DFT results

In experiments on BaTiO3 (phase not stated), the density is 6.02 g/cm³ (with 0.45 wt% Fe2O3). In experiments on BaTiO3 (tetragonal, P4mm), the smallest direct gap is 3.13 eV (single crystal, 298 K, from k^2 extrapolation, optical absorption edge). When rhombohedral BaTiO3 in R3m is calculated with DFT-HSE06, the calculated minimum vertical gap between the valence and conduction bands is 4.51 eV, the density ρ is 5.98 g/cm^3 and the energy relative to competing phases is -29 meV per atom.
When Cd2ZnO3 (cadmium zinc oxide) in Imm2, #44 is calculated with r2SCAN+rVV10, the calculated minimum vertical gap between the valence and conduction bands is 0.17 eV.
When O12TeTl6 in R-3, #148 is calculated with DFT-HSE06, the calculated minimum vertical gap between the valence and conduction bands is 0.81 eV.
When Cs2Sn2Te3 in I213 is calculated with DFT-HSE06, the calculated minimum vertical gap between the valence and conduction bands is 1.26 eV.
When AlBe2F14H4InNNa2Tl3 in P1, #1 is calculated with DFT-HSE06, the calculated minimum vertical gap between the valence and conduction bands is 4.71 eV.
When Ga13Sb8P5 in I-4 is calculated with DFT-HSE06, the calculated minimum vertical gap between the valence and conduction bands is 1.26 eV.
In the lab, HfO2 (monoclinic, P21/c) shows a smallest direct gap of 5.61 eV (powder, 300 K, diffuse reflectance). In the lab, HfO2 (phase not stated) shows a density of 10 g/cm³. When HfO2 in Pmn21 is calculated with DFT-HSE06, the calculated minimum vertical gap between the valence and conduction bands is 5.81 eV, the density ρ is 10.46 g/cm^3 and the energy relative to competing phases is 45 meV per atom.
When CuCd2InS4 (copper cadmium indium sulfide) in I-4, #82 is calculated with DFT-HSE06, the calculated minimum vertical gap between the valence and conduction bands is 1.49 eV.
When PbSnO4 (lead tin oxide) in Cmmm, #65 is calculated with DFT-HSE06, the calculated minimum vertical gap between the valence and conduction bands is 1.41 eV, the density ρ is 8.36 g/cm^3 and the energy relative to competing phases is 17 meV per atom.
When Ag2BGaO4 in I-4, #82 is calculated with DFT-HSE06, the calculated minimum vertical gap between the valence and conduction bands is 2.45 eV.
When Bi2ZnO6 (P42/mnm) is measured, the band gap is 1.8 eV (approximate, n-type conducting) and the band gap is 1.8 eV (approximate, n-type conductor). When Bi2ZnO6 (bismuth zinc oxide) in P42/mnm, #136 is calculated with DFT-HSE06, the calculated minimum vertical gap between the valence and conduction bands is 0.79 eV, the calculated band gap including spin-orbit coupling is 0.79 eV, the density ρ is 8.43 g/cm^3 and the energy relative to competing phases is 99 meV per atom.
We ran DFT-HSE06 on BaCaFeN2 (barium calcium iron nitride) in C2/m, #12 and found that its calculated minimum vertical gap between the valence and conduction bands is 1.73 eV.